First-principles data

| compound | space group | system | functional | remark | result | measured |
|---|---|---|---|---|---|---|
| SnHgAg₂STe₃ | Cm, #8 | - | PBEsol | - | lowest ω_opt(Γ) (< 0 if imaginary) 23.24 cm^-1 | - |
| CdAuAgSiS₄ | I-4, #82 | - | PBEsol | - | E_form -0.39 eV/atom | - |
| SnCuLu | P6₃mc, #186 | - | HSE06 | without LO-TO splitting | highest-frequency Γ mode without LO–TO splitting 185 cm^-1 | - |
| ordered K₀.₅Na₀.₅ZnSb | P-3m1, #164 | - | SOGGA | - | computed bandgap energy 0.66 eV | - |
| Al₂GaZnAg | I4mm, #107 | on the lattice of MgZnGaAl2 | HSE06 | - | computed bandgap energy 0.00 eV | - |
| L12 Rh₃Ta | - | +2.25% shear strain between [110] and [001] | HSE06 | without LO-TO splitting | highest-frequency Γ mode without LO–TO splitting 254 cm^-1 | - |
| Al₅N₃As₂ | R3m, #160 | - | PET-OMat-S (machine-learned potential) | - | E_form -0.72 eV/atom | - |
| Sr2CdO3 | Imm2 | +2.4% biaxial strain in the (001) plane | SevenNet-l3i5 (machine-learned potential) | - | lowest ω_opt(Γ) (< 0 if imaginary) 86.41 cm^-1 | - |
| AgNi₃Co₂ | P4/mmm, #123 | +1.5% biaxial strain in the (001) plane | EAM (force field) | - | lowest ω_opt(Γ) (< 0 if imaginary) 75.45 cm^-1 | - |
| RuMo₂ | Cmme, #67 | on the lattice of Mo2Ag | r²SCAN | - | electronic DOS in a window of about ±0.2 eV centered on the Fermi energy 1.187 states/eV per atom; isotropically averaged Drude plasma energy 5.845 eV; ρ0λ averaged over transport directions 7.091 10⁻¹⁶ Ω m² | - |
| YCuP | P-62m | - | PET-OMat-S (machine-learned potential) | - | average volume per atom 17.3 Å^3/atom | - |
| Ga₂CdZr | P4/mmm, #123 | - | PET-OMat-S (machine-learned potential) | - | C44 41.87 GPa; polycrystalline Poisson's ratio ν (Hill average) 0.286; polycrystalline longitudinal elastic wave velocity vl 4.411 km/s; S-wave velocity of the polycrystalline material 2.413 km/s; Debye temperature derived from elastic moduli 301.7 K | - |
| Al₄Ga₃N₇ | R3m, #160 | - | PET-MAD-S 1.6+D3(BJ) (machine-learned potential) | without LO-TO splitting | highest-frequency Γ mode without LO–TO splitting 827 cm^-1 | - |
| B2 CoAl | Pm-3m | - | r²SCAN | - | electronic DOS in a window of about ±0.2 eV centered on the Fermi energy 0.388 states/eV per atom; ⟨vF⟩ 2.934 10⁵ m/s | - |
| Na2In3Br5 | C2/m | - | r2SCANh+SOC | - | computed bandgap energy 2.60 eV | - |
| ordered Hf₀.₂₅Zr₀.₇₅O₂ | C222, #21 | - | WC | - | electron band mass 0.60 mₑ | - |
| ordered ScBr₂I₀.₅Cl₀.₅ | Cm, #8 | - | HSE06+D3 | - | maximum zone-centre phonon frequency ω_max of the modelled cell 313.9 cm^-1; energy of mixing ΔE_mix (reference states: ScBr₂I and ScBr₂Cl, both in space group C2/m) 3.305 meV/atom | - |
| Sb₃Al₂AsN₂P₂ | Cm, #8 | - | AM05 | doubtful: it includes the strain energy of another functional's geometry | E_form 0.02 eV/atom | - |
| Pt₂TaMg | P4/mmm, #123 | - | PBEsol | - | ρ0λ averaged over transport directions 11.79 10⁻¹⁶ Ω m²; bulk resistivity × MFP, basal plane 12.19 10⁻¹⁶ Ω m²; ρλ along the c-axis 11.07 10⁻¹⁶ Ω m²; polycrystalline Poisson's ratio ν (Hill average) 0.271; polycrystalline longitudinal elastic wave velocity vl 4.416 km/s; S-wave velocity of the polycrystalline material 2.475 km/s | - |
| Hg₂CdS₃ | I-4m2, #119 | - | Stillinger-Weber (force field) | - | Hill shear modulus 29.42 GPa; Young's modulus E in the Hill approximation 76.85 GPa; C11 108.2 GPa; C12 38.18 GPa; C13 50.85 GPa; C33 97.46 GPa | - |
| Ca2Co3Au | R-3m | - | MACE-MPA-0 (machine-learned potential) | - | average volume per atom 17.0 Å^3/atom | - |
| TiIr2Al | Fm-3m | - | r²SCAN | - | electronic DOS in a window of about ±0.2 eV centered on the Fermi energy 1.180 states/eV per atom; ⟨vF⟩ 2.096 10⁵ m/s | - |
| AlCo₂Ta | Fm-3m, #225 | -2.25% biaxial strain in the (001) plane | optB88-vdW | - | electronic DOS in a window of about ±0.2 eV centered on the Fermi energy 0.724 states/eV per atom; ⟨vF⟩ 2.481 10⁵ m/s; spin polarization ratio near the Fermi energy 8.05 %; highest spin moment of any atom 0.719 Bohr magnetons; strain-induced change in total energy 10.19 meV/atom; direction-averaged in-plane stress σip (positive for tension) -3.807 GPa | unstrained AlCo2Ta (Fm-3m): ordered moment 0.75 μB (for Co) |
| LiCa4Ga3N6 | Im-3m | - | PBEsol | - | mh* (harmonic average over directions) 0.731 mₑ; Hill shear modulus 34.84 GPa; Young's modulus E in the Hill approximation 89.33 GPa; C11 127.6 GPa; C12 38.69 GPa | - |